Simulation summary

compound & space group & system & method & volume [Å³ per atom] & measured \\
\hline
Ti$_2$MgO$_4$ & I4$_1$/a & - & r2SCAN+U & 11.2 & - \\
TaLaCa$_2$O$_6$ & Pc & - & r2SCAN meta-GGA & 13.6 & - \\
Ga$_3$K & I$\bar{4}$m2 & - & r2SCAN meta-GGA & 23.8 & volume = 24.30 Å³/atom (diffraction) \\
Pt$_2$SrO$_6$ & P$\bar{3}$1m & - & r2SCAN meta-GGA & 14.1 & - \\
C15 Ru$_2$La & Fd$\bar{3}$m & spin-unpolarized & r2SCAN meta-GGA & 18.9 & Ru2La (Fd-3m): volume = 19.10 Å³/atom (diffraction) \\
GaCoY & Pnma & spin-unpolarized & r2SCAN meta-GGA & 17.5 & - \\
IrFeO$_4$ & I4$_1$md & - & r2SCAN meta-GGA & 10.3 & - \\
CdGa2SnAs4 & I-4 & - & r2SCAN meta-GGA & 25.4 & - \\
NaSr3RuO6 & R-3c & - & r2SCAN meta-GGA & 14.0 & volume = 13.94 Å³/atom (diffraction) \\
Al$_3$FeSc$_4$ & P4/mmm & - & r2SCAN meta-GGA & 18.6 & - \\
CdTi$_2$C MAX phase & - & - & r2SCAN meta-GGA & 14.9 & - \\
PbSnO4 & I-4m2 & - & r2SCAN meta-GGA & 14.7 & - \\
NaScSi2O6 & C2/c & - & r2SCAN meta-GGA & 11.4 & volume = 11.38 Å³/atom (diffraction) \\
antifluorite Mg2Sn & Fm-3m & - & r2SCAN meta-GGA & 25.7 & volume = 25.80 Å³/atom (diffraction) \\
Ni$_2$N & P4/mmm & - & r2SCAN meta-GGA & 9.3 & - \\
Ca2V2O7 & P-1 & - & HSE06 hybrid DFT & 13.3 & - \\
Al$_2$BaH$_8$ & R$\bar{3}$m & - & r2SCAN meta-GGA & 13.2 & - \\
MnCaGeO$_4$ & Pnma & - & r2SCAN+U & 13.5 & - \\
InZnAgTe$_3$ & C222 & - & r2SCAN meta-GGA & 32.1 & - \\
Zn$_2$Au$_4$Sc$_3$ & I4/mmm & - & r2SCAN meta-GGA & 17.9 & - \\
scheelite-type KIO$_4$ & - & - & r2SCAN meta-GGA & 17.2 & volume = 17.49 Å³/atom (diffraction) \\
BeCo & Pm$\bar{3}$m & - & revTPSS & 8.4 & volume = 8.85 Å³/atom (diffraction) \\
Ni$_7$Ca$_2$ & R$\bar{3}$m & - & r2SCAN meta-GGA & 13.9 & - \\
ordered Hg$_{0.25}$Zn$_{0.75}$Te & Pmn2$_1$ & - & r2SCAN meta-GGA & 30.1 & - \\
Ti3ZnC2 & P63/mmc & - & r2SCAN meta-GGA & 12.6 & - \\
MgHfO3 & R3c & - & r2SCAN meta-GGA & 11.4 & - \\
W$_2$Li$_2$O$_7$ & P$\bar{1}$ & - & r2SCAN meta-GGA & 12.4 & volume = 12.26 Å³/atom (diffraction) \\
Ge & Fm-3m & no spin & r2SCAN meta-GGA & 19.1 & Ge (Fd-3m): volume = 22.63 Å³/atom (diffraction) \\
VTi$_2$O$_5$ & C2/c & - & HSE06 hybrid DFT & 10.6 & - \\
Nb5H4 & I4/m & - & r2SCAN meta-GGA & 11.3 & - \\
AlCo$_4$Ge$_3$ & R3 & - & r2SCAN meta-GGA & 12.1 & - \\
ZrSnO4 & P2/c & - & HSE06 hybrid DFT & 12.1 & - \\